According to r2SCAN+rVV10, BeI<sub>4</sub>Na<sub>2</sub> (#4) has a volume of 33 Å³/atom.
According to r2SCAN, LaPbRh (#189) has a volume of 24 Å³/atom.
At the r2SCAN+rVV10 level, Ge<sub>3</sub>KO<sub>9</sub>Ta (#188) shows a volume of 15 Å³/atom. Experimentally, it has a volume of 15.25 Å³/atom (diffraction).
At the r2SCAN+rVV10 level, Cu<sub>2</sub>IrPt<sub>4</sub>Rh<sub>2</sub> (#71) shows a volume of 14 Å³/atom.
According to r2SCAN, AuLiZn (#156) has a volume of 15 Å³/atom.
At the r2SCAN level, Ga<sub>3</sub>InMg<sub>2</sub> (#65) shows a volume of 20 Å³/atom.
At the r2SCAN+rVV10 level, γ-silver sulfide iodide shows a volume of 23 Å³/atom. In the lab, Ag3SI (R3) shows a volume of 23.06 Å³/atom (diffraction).
According to r2SCAN+rVV10, Ag<sub>3</sub>RbS<sub>2</sub> (#164) has a volume of 27 Å³/atom. As measured, Ag3RbS2 (C2/m) has a volume of 23.08 Å³/atom (diffraction).